DFT results

FeSi-type CoGe, Si dopant on a Ge site (Si_{Ge}), 1 out of 16 by LDA -> energy of substitution -0.71 eV
Sn2NbS6 (#164), As dopant on a S site (As_{S}) (site 3 of 3), 1 out of 24 by r2SCAN+D3(BJ) -> DOS near E_F (about ±0.4 eV) 0.207 states/eV per atom
CuZnSi2O6 (#8) by r²SCAN -> net spin moment 0.10 μB per atom
GaInS3(11-20) surface (#161), 12.7-Å-thick slab by PBEsol+D3 (remark: doubtful: it includes the strain energy of another functional's geometry) -> E_surf 0.74 J m-2
vacancy-ordered double perovskite Rb2TeCl6 by MACE-MPA-0 (machine-learned potential) -> atomic volume 33.2 Å³ per atom [measured: volume = 29.66 Å³/atom (diffraction)]
AlNb(010) surface (#65), 19.3-Å-thick slab by r2SCAN+rVV10 (remark: doubtful: it includes the strain energy of another functional's geometry) -> E_surf 2.03 J m-2
MgLi4(100) surface (#12), 20.5-Å-thick slab by PBEsol -> DOS near E_F (about ±0.2 eV) 0.539 states/eV per atom
GaAl2P2As (P3m1), Pb substituting for Al (next to 3 As and 1 P), 1 in 8 by PBEsol -> energy of substitution 2.36 eV
MoWO4Cl4 (Pm) by PBEsol (remark: doubtful) -> hole eff. mass (directional harmonic avg.) 1.827 m₀
ordered CdTe0.75S0.25 (#215) by HSE06@PBE -> computed energy band gap 1.34 eV
SbBr3 (#148) by LDA -> computed energy band gap 2.53 eV
Ge5Si(11-20) surface (#156), 4.0 Å layer with hydrogen surface passivation by LDA (remark: doubtful: it includes the strain energy of another functional's geometry) -> excess energy per unit surface area vs. the bulk and free H2 molecules 0.124 J m-2
AlAs by PBEsol -> atomic volume 23.0 Å³ per atom [measured: volume = 22.67 Å³/atom (diffraction)]
YB6 (#221), Hf dopant on an Y site (Hf_{Y}), 1 out of 8 by PBE -> energy of substitution 2.63 eV
ZnGeN2(11-20) surface (#156), 6.4-Å-thick slab by PET-MAD-S 1.6 (machine-learned potential) -> E_surf 1.31 J m-2
Mg2CdCu3O6 (Cm) by PBE -> ρ_calc 4.912 g/cm³, average nearest-neighbor distance 1.990 Å, lattice parameter along the a axis 11.76 Å, lattice parameter b 3.397 Å, c-axis lattice parameter 7.930 Å, β (conventional cell) 107.3 deg
SnZrS2Se2 (#156), neutral Zr on the Sn site (Zr_{Sn}), 24-atom cell, chemical potentials of the pure elements by r2SCAN+rVV10 (remark: doubtful: it includes the strain energy of another functional's geometry) -> ΔE_f -3.10 eV
GaIn2AsSb2 (#156) by PBEsol -> lattice parameter along the a axis 4.416 Å, c-axis lattice parameter 21.65 Å
ordered GaP0.25As0.5Sb0.25 (#8) by PBE -> atomic volume 24.5 Å³ per atom
Al3Rh (#123) by PBEsol -> ΔE_f -0.50 eV/atom
PdSb2(001) surface (#205), 9.7-Å-thick slab by PBEsol -> DOS near E_F (about ±0.2 eV) 0.438 states/eV per atom
delta-SnAu(10-10) surface, 7.6-Å-thick slab by PBE -> E_surf 0.54 J m-2
CsCl-type LiPd (Pm-3m), (110) surface, 10.4 Å film by r²SCAN -> DOS near E_F (about ±0.2 eV) 0.307 states/eV per atom
ZnCoO3 (#148), neutral native O interstitial (O_{i}), 40-atom host supercell by PBE -> M_tot per cell 7.999 μ_B, largest on-site spin moment 0.717 μ_B